Formula, Space group, Method, Volume [Å³ per atom], experimental value
Zr2GeSiO8, P2/m, rigid-ion Morse (force field), 10.8, -
ordered Ta0.5Nb0.5Ru, P4/mmm, DFT (r2SCAN), 15.9, -
AlBNP, P3m1, PET-OMat-S (machine-learned potential), 11.6, -
GeS (germanium(II) sulfide), R3m, DFT (PBE), 21.0, GeS (Pnma): volume 20.54 Å³/atom (diffraction)
LaSb2 (lanthanum diantimonide), Cmce, PET-OMat-S (machine-learned potential), 30.9, -
Au3Y3Se5S, R3, PET-OMat-S (machine-learned potential), 27.4, -
In5As3Sb2, Cm, rev-vdW-DF2, 32.3, -
B2 AuMg, -, DFT (PBE), 18.1, volume 17.48 Å³/atom (diffraction)
ordered Ta0.5Nb0.5P, C2, DFT (PBEsol), 15.5, -
PtBi2 (platinum dibismuthide), I4/mmm, DFT (PBEsol), 24.3, PtBi2 (Pa-3): volume 25.08 Å³/atom (diffraction)
t-tellurium, -, DFT (PBEsol), 32.0, volume 33.77 Å³/atom (diffraction)
SnPbCl4, Pmn2_1, optB88-vdW, 27.2, -